{"formula": "Sr4Te3S", "sg": "Pm-3m", "xc": "PBE0", "computed band gap [eV]": 3.45}
{"formula": "ScAlSb2", "sg": "P63mc", "xc": "rev-vdW-DF2", "computed band gap [eV]": 0.00}
{"formula": "LiYbO2", "sg": "R-3m", "xc": "DFT (r2SCAN)", "remark": "4f levels left out", "computed band gap [eV]": 5.26}
{"formula": "CsLuCl2Br2", "sg": "R3m", "case": "at 1.5 GPa", "xc": "HSE06@PBE", "computed band gap [eV]": 5.73}
{"formula": "Cu5Zn2Ga", "sg": "I4/mmm", "xc": "DFT (r2SCAN)", "computed band gap [eV]": 0.00}
{"formula": "tetragonal Fe2NiZnC", "sg": "P4/mmm", "xc": "DFT (PBEsol)", "computed band gap [eV]": 0.00}
{"formula": "trigonal LaHfSbO6", "sg": "P312", "case": "-1% biaxial strain in the (11-20) plane", "xc": "DFT (r2SCAN)", "computed band gap [eV]": 4.09}
{"formula": "rhombohedral Co2NiAl5", "sg": "R-3m", "case": "at 3 GPa", "xc": "DFT (r2SCAN)", "computed band gap [eV]": 0.00}
{"formula": "hexagonal BaCo2H6", "sg": "P6/mmm", "xc": "HSE12", "computed band gap [eV]": 0.00}
{"formula": "monoclinic Hf3S5Se", "sg": "Cm", "case": "+1.5% shear strain between [010] and [100]", "xc": "PBEsol0", "computed band gap [eV]": 2.24, "experiment": "unstrained Hf3S5Se (alloy, P-3m1): band gap = 1.73 eV (300 K, optical absorption edge)"}
{"formula": "hexagonal CsGdTe2", "sg": "P6_3/mmc", "xc": "DSH", "computed band gap [eV]": 2.02}
{"formula": "wurtzite MgTe", "sg": "P63mc", "case": "+5.4% shear strain between [1-100] and [11-20]", "xc": "DFT (r2SCAN)", "computed band gap [eV]": 3.02, "experiment": "unstrained MgTe (β, wurtzite, P63mc): band gap = 3.49 eV (direct)"}
{"formula": "tetragonal Ta3Nb3In2", "sg": "I4mm", "xc": "hybrid DFT (HSE06)", "computed band gap [eV]": 0.00}
{"formula": "tetragonal GeS2 (germanium disulphide)", "sg": "P4_2/nmc", "case": "+3% uniaxial strain along [001]", "xc": "r²SCAN+D3(BJ)", "computed band gap [eV]": 1.56, "experiment": "unstrained GeS2 (amorphous): optical gap = 3.15 eV"}
{"formula": "tetragonal PdNiSn2", "sg": "P4mm", "case": "+4.5% biaxial strain in the (001) plane", "xc": "hybrid DFT (HSE06)", "computed band gap [eV]": 0.00}
{"formula": "monoclinic La8Sb3As2S3", "sg": "C2/m", "case": "+0.5% uniaxial strain along [001]", "xc": "hybrid DFT (HSE06)", "computed band gap [eV]": 0.00}
{"formula": "orthorhombic PtGe3Ni2Si3", "sg": "Amm2", "case": "at 16 GPa", "xc": "BLYP", "computed band gap [eV]": 0.00}
{"formula": "tetragonal Cu2CaGeTe4", "sg": "I-42m", "xc": "hybrid DFT (HSE06)", "computed band gap [eV]": 1.36}
{"formula": "orthorhombic NdNi4Cu", "sg": "Cmmm", "xc": "DFT (PBEsol)", "computed band gap [eV]": 0.00}
{"formula": "tetragonal RbBe4As3", "sg": "P4/mmm", "case": "on the lattice of CsBe4As3", "xc": "sX-LDA", "computed band gap [eV]": 0.83}
{"formula": "orthorhombic PbMgLa2O5", "sg": "Immm", "xc": "rSCAN", "computed band gap [eV]": 2.04}
{"formula": "orthorhombic SrZn2O3", "sg": "Immm", "xc": "HSEsol", "computed band gap [eV]": 3.01}
{"formula": "hexagonal Ba2Zn2GeSn", "sg": "P-6m2", "case": "+3% uniaxial strain along [0001], other dimensions held", "xc": "DFT (PBEsol)", "computed band gap [eV]": 0.00}
{"formula": "orthorhombic AgRu2Al3In", "sg": "Amm2", "xc": "hybrid DFT (HSE06)", "computed band gap [eV]": 0.00}
{"formula": "ε-Bi2O3", "sg": "Pccn", "case": "-3.6% biaxial strain in the (001) plane, other dimensions held", "xc": "DFT (r2SCAN)", "computed band gap [eV]": 2.31, "experiment": "unstrained Bi2O3 (P21/c): band gap = 2.8 eV (approximate)"}
{"formula": "Co2NiAl", "sg": "Fm-3m", "case": "+0.8% uniaxial strain along [111]", "xc": "BEEF-vdW", "computed band gap [eV]": 0.00}
{"formula": "tetragonal Zn2GaPN4", "sg": "I-4", "xc": "v2-sregTM", "computed band gap [eV]": 2.56}
{"formula": "Ni3P2", "sg": "P-4m2", "case": "on the lattice of Rh3P2", "xc": "hybrid DFT (HSE06)", "computed band gap [eV]": 0.00}
{"formula": "ScNbN2", "sg": "P63/mmc", "xc": "N12-SX", "computed band gap [eV]": 0.44}
{"formula": "tetragonal Ba2CoF6", "sg": "I4/mmm", "xc": "PBEsol+DMFT", "computed band gap [eV]": 5.83}
{"formula": "tetragonal Fe2CoB2", "sg": "P4/mbm", "xc": "hybrid DFT (HSE06)", "computed band gap [eV]": 0.00}
{"formula": "trigonal Hg3Be5S7Se", "sg": "P3m1", "xc": "CAM-B3LYP", "computed band gap [eV]": 4.09}